Volume: theory against experiment

NaSmP2S6 (P21/c). Calculations give 22.29 Å³/atom with r2SCAN, 22.95 Å³/atom with PBE, 22.55 Å³/atom with PBE0, 21.48 Å³/atom with PBEsol and 20.46 Å³/atom with LDA. In the lab it is 21.80 Å³/atom (diffraction).

C6H12N4O8Si (P-1). Calculations give 9.829 Å³/atom with rVV10. In the lab it is 10.42 Å³/atom (173 K, diffraction).

Er5Si4 (P21/c). Calculations give 22.45 Å³/atom with r2SCAN. Experiment gives 22.14 Å³/atom (diffraction).

LaPb3 (Pm-3m). Calculations give 28.1 Å³/atom with LDA, 30.81 Å³/atom with PBE, 29.05 Å³/atom with PBEsol, 31.94 Å³/atom with optB88-vdW and 29.5 Å³/atom with PET-OMAD-S (machine-learned potential). Experiment gives 29.52 Å³/atom (diffraction).

Na4Fe2(PO4)3 (R-3c). Calculations give 11.65 Å³/atom with r2SCAN+U. In the lab it is 11.73 Å³/atom (293 K, diffraction).

Ni5Ga3 (Cmmm). Calculations give 11.5 Å³/atom with r2SCAN, 11.98 Å³/atom with PBE, 11.13 Å³/atom with LDA, 11.56 Å³/atom with HSE06 and 11.43 Å³/atom with PBEsol. Measurements give 11.92 Å³/atom (diffraction).

Yb3PbO (Pm-3m). Calculations give 21.97 Å³/atom with r2SCAN and 21.55 Å³/atom with r2SCAN+rVV10. In the lab it is 22.94 Å³/atom (diffraction).

C5H6AuCl2N11 (P-1). Calculations give 12.41 Å³/atom with r2SCAN+rVV10. Experiment gives 12.93 Å³/atom (150 K, diffraction).

YbPt2Si (Pnma). Calculations give 17.24 Å³/atom with r2SCAN. Experiment gives 16.80 Å³/atom (298 K, diffraction).

VRe2O9 (Cmc21). Calculations give 14.84 Å³/atom with r2SCAN+rVV10 and 14.89 Å³/atom with r2SCAN+U+rVV10. Measurements give 15.43 Å³/atom (293 K, diffraction).

RbBe2(BO3)F2 (R32). Calculations give 13.37 Å³/atom with MACE-MPA-0 (machine-learned potential), 12.81 Å³/atom with HSE06, 12.2 Å³/atom with M06-SX, 12.57 Å³/atom with PBEsol and 12.49 Å³/atom with r2SCAN. Experiment gives 12.53 Å³/atom (293 K, diffraction).

36H-SiC (P3m1). Calculations give 10.23 Å³/atom with r2SCAN+D3(BJ), 10.49 Å³/atom with CHGNet 0.3.0 (machine-learned potential), 10.33 Å³/atom with r2SCAN, 10.28 Å³/atom with HSE06 and 10.18 Å³/atom with PBEsol+D3(BJ). Measurements give 10.33 Å³/atom (diffraction).

K2AgTaS4 (Fddd). Calculations give 31.18 Å³/atom with revPBE, 28.06 Å³/atom with r2SCAN, 27 Å³/atom with r2SCAN+rVV10, 29.19 Å³/atom with PBE and 26.79 Å³/atom with PBEsol. Measurements give 27.69 Å³/atom (diffraction).

CsFeCl4 (Pnma). Calculations give 31.52 Å³/atom with r2SCAN+U+rVV10. Experiment gives 32.85 Å³/atom (diffraction).

(NH4)2Mn(H2P2O7)2·2H2O (P-1). Calculations give 9.34 Å³/atom with r2SCAN+U+rVV10. Experiment gives 9.83 Å³/atom (diffraction).

C3H8NaO6P (P21/c). Calculations give 9.11 Å³/atom with r2SCAN+rVV10. Measurements give 9.50 Å³/atom (150 K, diffraction).